Computed values

Cu7Si (space group Fm-3m) by PET-OMAD-S (machine-learned potential) -> lowest optical phonon frequency at Γ (imaginary shown as negative) 90.39 cm⁻¹
VWP2 (space group P-3m1, #164) by PBEsol -> (ρλ)_avg over directions 12.63 10⁻¹⁶ Ω m², product of resistivity and electron mean free path in the ab plane 15.71 10⁻¹⁶ Ω m², (ρλ)_c 9.069 10⁻¹⁶ Ω m², ν_H 0.213, speed of sound (longitudinal, polycrystalline) 6.906 km/s, v_t (polycrystal) 4.168 km/s
Sr3OSe2 (space group P-3m1, #164) by DD-RSH-CAM -> computed electronic band gap 3.6 eV
Mg3CuGa3Ge2 (space group P-62m, #189) by rVV10 -> ΔE_f -0.1 eV per atom
orthorhombic PdSi, (100)-plane biaxial strain: -3.6% by r2SCAN -> V/N 14 Å3/atom [measured: unstrained PdSi (Pnma): volume = 14.65 Å³/atom (diffraction)]
Mo3Ag (space group Cmmm, #65) by LDA -> DOS near E_F (about ±0.2 eV) 0.635 states/eV per atom, average electron speed at the Fermi level 6.147 10⁵ m/s
Li2HgSiS3Se (space group Cm, #8) by SevenNet-0 (machine-learned potential) (remark: without LO-TO splitting) -> highest phonon wavenumber at q = 0 (without LO–TO splitting) 473 cm⁻¹
ScV5 (space group Cmmm, #65) by WC -> computed electronic band gap 0.0 eV